Calculations on AgAu2 (space group C2/m, no. 12) with EAM (force field) yield a volume of 16.8 Å^3/atom.
Calculations on TaV5W2 (space group I4/mmm, no. 139) with PET-MAD-S 1.6 (machine-learned potential) yield a volume of 14.7 Å^3/atom.
With HSE12, we obtain for Ga4AsPSb2 (space group I-4) a volume of 24.8 Å^3/atom.
With rVV10, we obtain for RuO4 (space group C2/c) (at 1.5 GPa) a volume of 13.9 Å^3/atom.
With GFN1-xTB (tight binding), we obtain for Zr4SeS (space group C2/m, no. 12) a volume of 25.7 Å^3/atom.
Calculations on SrZn2Al2 (space group P4/mmm, no. 123) with MACE-MPA-0 (machine-learned potential) yield a volume of 20.9 Å^3/atom.
Calculations on RbTlGeCl5Br (space group Imm2, no. 44) with DFT-PBEsol yield a volume of 26.8 Å^3/atom.
Calculations on Hg4SeTe3 (space group P3m1) with MACE-MPA-0 (machine-learned potential) yield a volume of 35.6 Å^3/atom.
With DFT-HSE06, we obtain for Sr2MnSeO6 (space group I4/m) (remark: not the ground state) a volume of 11.7 Å^3/atom.
With DFT-PBEsol, we obtain for Sc2MgO4 (space group R3m, no. 160) a volume of 12.0 Å^3/atom.
Calculations on HfSn2 (space group Cmcm, no. 63) with DFT-PBEsol yield a volume of 22.1 Å^3/atom.
Calculations on Sc3Al4Ge2 (space group P-62m, no. 189) with SevenNet-l3i5 (machine-learned potential) yield a volume of 18.1 Å^3/atom.
With PET-OMAD-S+D3(BJ) (machine-learned potential), we obtain for 3R-zinc indium sulfide (+1.5% biaxial strain in the (0001) plane) a volume of 22.0 Å^3/atom. Experimentally, unstrained ZnIn2S4 (R3m) has a volume of 22.65 Å³/atom (diffraction).
Calculations on SrCa2Zn3 (space group P4/mmm, no. 123) with PET-OMAD-S (machine-learned potential) yield a volume of 24.9 Å^3/atom.
With rev-vdW-DF2, we obtain for LiTlO (space group R-3m, no. 166) a volume of 15.5 Å^3/atom.
Calculations on Ag3AuSe2 (space group R32, no. 155) (+2% uniaxial strain along [11-20]) with r²SCAN+SOC yield a volume of 22.3 Å^3/atom. Experiment gives unstrained Ag3AuSe2 (I4132) a volume of 20.62 Å³/atom (diffraction).